Simulation summary

compound  symmetry  method  remark  ε(0)  experimental value
Mo10Ag6O33  P-1  r²SCAN+D3  -  17  static permittivity 14 (ceramic, microwave frequency, sintered at 500 °C)
columbite magnesium niobate  -  PBE+D3  -  23  static permittivity 21 (ceramic, 298 K)
beryl (Be3Al2Si6O18)  -  r²SCAN+D4  -  5  static permittivity 6.31 (beryl, at about 100 Hz, electrostatic force method)
rock-salt potassium iodide  -  r²SCAN0  -  5  static permittivity 4.97 (NaCl structure, 200 K)
rutile SnO2  P42/mnm  HSE  -  11  static permittivity 9 (ceramic)
Sr2YNbO6  P21/c  BLYP  -  39  static permittivity 32 (ceramic, microwave frequency)
CaC2-type barium peroxide  -  HSE  -  16  static permittivity 10.7 (298 K, at 2 MHz)
delafossite copper aluminum oxide  R-3m  revPBE  -  10  static permittivity 9.3 (single crystal, in the basal plane, infrared reflectance and fringe fit)
wurtzite gallium nitride  P6_3mc  r²SCAN+D3  -  10  static permittivity 8.9 (wurtzite, 298 K)
NbTbBa2O6  I4/m  r²SCAN  -  44  Ba(Tb0.5Nb0.5)O3 (alloy, perovskite): static permittivity 39 (ceramic, at microwave frequencies)
sodium molybdate  Fd-3m  PBE0  -  6  static permittivity 4.1 (α, ceramic, at 13.394 GHz, sintered at 660 °C)
sillenite-type Bi12GeO20  -  r²SCAN+D3  -  34  static permittivity 38.6 (single crystal)
tetragonal spinel lithium zinc niobate  P4_322  B3LYP  -  18  static permittivity 14.6 (powder, microwave resonance at 8.7 GHz)
cubic calcium fluoride  -  BLYP  -  9  static permittivity 6.81 (cubic, single crystal, 300 K)
stibnite antimony trisulfide  Pnma  r²SCAN+D4  -  66  static permittivity 15 (in the basal plane)
zinc chromite  Fd-3m  r²SCAN+rVV10, with HSE06's ε∞  -  9  -
geikielite (magnesium titanate)  R-3  r²SCANh  -  17  static permittivity 17
VMgLiO4  Cmcm  B3LYP  -  9  static permittivity 9.1 (microwave dielectric measurement)
chalcopyrite ZnSiAs2  I-42d  r²SCAN  -  12  -
potassium fluoride  Fm-3m  RPBE  -  8  static permittivity 5.46 (tabulated)
spinel sodium tungstate  -  r²SCAN  -  6  static permittivity 5.6 (powder, microwave dielectric measurement at 13.1 GHz)
ZnY2BaO5  Pnma  HSE06+D3  -  18  static permittivity 15.4 (ceramic, at 10 GHz)
sellaite (magnesium fluoride)  -  r²SCAN+D4  -  5  static permittivity 5.1
alpha-lithium iron phosphate  -  PBE+D3  D3 may have made this false  10  -